Simulation summary

r²SCAN gives MnCr2Co5 (space group Cmmm) a density of states within about 0.2 eV of the Fermi level of 0.965 states/eV per atom, a shear modulus (Hill average) of 175.7 GPa, a Young's modulus (Hill average) of 439.6 GPa, a Poisson's ratio (Hill average) of 0.251, a longitudinal speed of sound in a polycrystal of 7.587 km/s and a transverse speed of sound in a polycrystal of 4.376 km/s.
LDA predicts that RePd6Au2 (space group C2/m) has a density of states within about 0.2 eV of the Fermi level of 1.121 states/eV per atom.
r²SCAN predicts that PdAu (space group R-3m) has a density of states within about 0.2 eV of the Fermi level of 0.625 states/eV per atom and a mean Fermi velocity of 5.195 10⁵ m/s.
OFR2 gives BaSrFe2O6 (space group P4/mmm) ([001], [100] shear strain component = +6.75%) a density of states within about 0.2 eV of the Fermi level of 0.219 states/eV per atom and a largest spin moment on one atom of 2.994 μB.
rMGGAC predicts that Li3Zn (space group Fm-3m) has a density of states within about 0.2 eV of the Fermi level of 0.412 states/eV per atom and a mean Fermi velocity of 8.132 10⁵ m/s.
HSE predicts that Y4SnWS2 (space group P2/m) has a density of states within about 0.2 eV of the Fermi level of 0.405 states/eV per atom, a shear modulus (Hill average) of 40.29 GPa, a Young's modulus (Hill average) of 103.7 GPa, a Poisson's ratio (Hill average) of 0.286, a longitudinal speed of sound in a polycrystal of 4.596 km/s and a transverse speed of sound in a polycrystal of 2.515 km/s.
GGA-PBEsol predicts that HfMo3N4 (space group C2/m) (-3% uniaxial strain along [001], other dimensions held) has a density of states within about 0.2 eV of the Fermi level of 0.353 states/eV per atom, an energy relative to the unstrained cell of 16.39 meV/atom and a uniaxial stress, positive in tension of -17.48 GPa.
HSE06+D3(BJ) gives Sb3Se4 (space group R-3m) (-1.2% [11-20] uniaxial strain) a density of states within about 0.2 eV of the Fermi level of 0.294 states/eV per atom.
r2SCAN-L predicts that Ta3Mo4 (space group I4mm) has a density of states within about 0.2 eV of the Fermi level of 0.577 states/eV per atom.
PBEsol+SOC gives TaRh2 (space group Immm) (on the lattice of TaPd2) a density of states within about 0.2 eV of the Fermi level of 1.125 states/eV per atom.
r²SCAN predicts that Mn2CSb (space group P6_3/mmc) has a density of states within about 0.2 eV of the Fermi level of 0.448 states/eV per atom, a spin polarisation near the Fermi level of -17.22 %, a shear modulus (Hill average) of 26.69 GPa, a Young's modulus (Hill average) of 73.91 GPa, an elastic constant C11 of 207.1 GPa and an elastic constant C12 of 108.9 GPa.
LDA gives Pd2NiSn (space group P4/mmm) a density of states within about 0.2 eV of the Fermi level of 0.444 states/eV per atom and a mean Fermi velocity of 1.752 10⁵ m/s.
SCAN predicts that NiPd3InSb (space group P3m1) has a density of states within about 0.2 eV of the Fermi level of 0.540 states/eV per atom.
HSE gives HfAuB4 (space group P6/mmm) a density of states within about 0.2 eV of the Fermi level of 0.271 states/eV per atom.
r²SCAN predicts that PdAu6Sn (space group I4/mmm) has a density of states within about 0.2 eV of the Fermi level of 0.250 states/eV per atom.
mTASK gives Cu5Sn (space group R32) a density of states within about 0.2 eV of the Fermi level of 0.251 states/eV per atom.
TM predicts that Zr3S5Te (space group P3m1) has a density of states within about 0.2 eV of the Fermi level of 0.218 states/eV per atom.
LDA gives PdAu2Zn5 (space group I4/mmm) a density of states within about 0.2 eV of the Fermi level of 0.210 states/eV per atom.
GGA-PBEsol predicts that BaMoSbO6 (space group P312) has a density of states within about 0.2 eV of the Fermi level of 0.276 states/eV per atom.
As measured, unstrained NpS (Fm-3m) has an ordered moment of 0.9 μB (for Np). GGA-PBEsol gives NpS (space group Fm-3m) (+0.8% biaxial strain in the (001) plane) a density of states within about 0.2 eV of the Fermi level of 3.017 states/eV per atom, a mean Fermi velocity of 1.141 10⁵ m/s, a spin polarisation near the Fermi level of 78.69 %, a largest spin moment on one atom of 3.589 μB and a mean in-plane stress, positive in tension of 2.434 GPa.
HSEsol gives SrIr2Si2 (space group I4/mmm) (+3% strain along [100], no Poisson relaxation) a density of states within about 0.2 eV of the Fermi level of 0.202 states/eV per atom.
HISS gives NbV3Mo2Si2 (space group Pmm2) a density of states within about 0.2 eV of the Fermi level of 0.293 states/eV per atom.
r²SCAN gives Sr2ZrTaO6 (space group Fm-3m) (-1.5% uniaxial strain along [110]) a density of states within about 0.2 eV of the Fermi level of 0.196 states/eV per atom, an energy relative to the unstrained cell of 1.837 meV/atom and a uniaxial stress, positive in tension of -2.861 GPa.
r²SCAN predicts that YNi2Zn (space group Pmma) (+2.4% shear strain between [100] and [001]) has a density of states within about 0.2 eV of the Fermi level of 0.672 states/eV per atom, an energy relative to the unstrained cell of 0.463 meV/atom and a shear stress of 0.515 GPa.
GGA-PBEsol gives niobium diboride (NbB2) (space group R-3m) (in the MoB2 lattice) a density of states within about 0.2 eV of the Fermi level of 0.124 states/eV per atom.
optB88-vdW predicts that Ti2NbN3 (space group Immm) (-3% biaxial strain in the (010) plane) has a density of states within about 0.2 eV of the Fermi level of 0.429 states/eV per atom, an energy relative to the unstrained cell of 44.25 meV/atom and a mean in-plane stress, positive in tension of -25.16 GPa.
r²SCAN gives SrMgNi4Sn2 (space group R-3m) a density of states within about 0.2 eV of the Fermi level of 0.587 states/eV per atom.
SOGGA predicts that PrAuO3 (space group R-3c) (remark: doubtful: the cell isn't fully relaxed) has a density of states within about 0.2 eV of the Fermi level of 1.432 states/eV per atom, a spin polarisation near the Fermi level of 72.12 % and a largest spin moment on one atom of 1.551 μB.
LDA gives Au3Pd (space group I4/mmm) (on the lattice of Au3Cu) a density of states within about 0.2 eV of the Fermi level of 0.299 states/eV per atom.
HSE predicts that Rh2NiPtAl4 (space group Amm2) (P = 10 GPa) (remark: doubtful: the average over energy may be far from the value at the Fermi level itself, and can even change the other way) has a density of states within about 0.2 eV of the Fermi level of 0.262 states/eV per atom.
AM05 gives C15 LaNi2 (space group Fd-3m) a density of states within about 0.2 eV of the Fermi level of 0.595 states/eV per atom.
GGA-PBEsol gives Ta3Co4Al (space group P4/mmm) a density of states within about 0.2 eV of the Fermi level of 0.677 states/eV per atom.